Oxygen at the phosphorus position in hexagonal P1 Pb3 Zr5 [P63/mcm] (substituted fraction x = 1/4) was studied in MS1, where its density of states within about 0.4 eV of the Fermi level equals 0.525 states/eV per atom.

orthorhombic Ba1 Mg1 O7 Te2 [Ama2] was studied in HSE06, where its lattice constant a equals 5.558 Å, its lattice constant b equals 15.41 Å and its lattice constant c equals 7.304 Å. As measured, it has a = 5.558, b = 15.215, c = 7.307 Å (296 K, diffraction, on the paper's own axes).

Within MACE-MPA-0 (machine-learned potential), Zr substituting for In in Zn2InPN4 [Pmn21] (1 in 4) is found to have a substitution energy of -2.81 eV.

Within HSE06, Sn2Si6C2Ge5P [Cm] (middle pair) is found to have a density of states within about 0.4 eV of the Fermi level of 0.122 states/eV per atom.